Computed values

Within HSE06@PBE, ordered Zn0.5Cd0.5Se (11-20) in R3m, No. 160 (8.3 Å thick) is found to have a conduction band minimum below the vacuum level of 3.85 eV.
A freestanding sheet of Janus SnSSe in P3m1, No. 156 (5 layers thick) was studied in LDA (remark: doubtful), where its conduction band minimum below the vacuum level equals 6.37 eV.
ordered Hg0.25Mg0.75S0.5Se0.5 (11-20) in P3m1, No. 156 (4.1 Å thick) was studied in LDA, where its conduction band minimum below the vacuum level equals 3.45 eV.
Within PBE, ferroelectric LiNbO3 (11-20) in R3c, No. 161 (7.8 Å thick) is found to have a conduction band minimum below the vacuum level of 4.10 eV. In experiments on LiNbO3 (R3c), the electron affinity is 1.5 eV.
Within HSE06@PBE, ordered Ge0.5Si0.5O2 (001) in P21, No. 4 (14.1 Å thick) is found to have a conduction band minimum below the vacuum level of 4.90 eV.
Within PBE, a sheet of WSeTe in P63mc (3 layers) (remark: doubtful) is found to have a conduction band minimum below the vacuum level of 5.01 eV.
TlNaF2 (11-20) in R-3m, No. 166 (3.5 Å thick) was studied in PBEsol, where its conduction band minimum below the vacuum level equals 1.80 eV.
A sheet of HfSSe in Cm (1 layer) was studied in rev-vdW-DF2, where its conduction band minimum below the vacuum level equals 5.25 eV.
rock-salt YN (110) (6.9 Å thick) was studied in PBEsol, where its conduction band minimum below the vacuum level equals 1.91 eV.
ordered Mg0.25Zn0.75O (010) in Cm, No. 8 (4.9 Å thick) was studied in r2SCAN, where its conduction band minimum below the vacuum level equals 3.59 eV.
The (110) surface of AlSb in F-43m (10.9 Å film) was studied in HSE06+D3(BJ), where its conduction band minimum below the vacuum level equals 4.18 eV. When the (110) surface of AlSb (F-43m) is measured, the electron affinity is 3.6 eV ((110) face, photoelectric threshold minus the band gap).
Within PBEsol, the (100) surface of ZrO2 in Pca21 (7.9 Å film) is found to have a conduction band minimum below the vacuum level of 3.77 eV. Measurements on ZrO2 (phase not stated) find an electron affinity of 2.07 eV.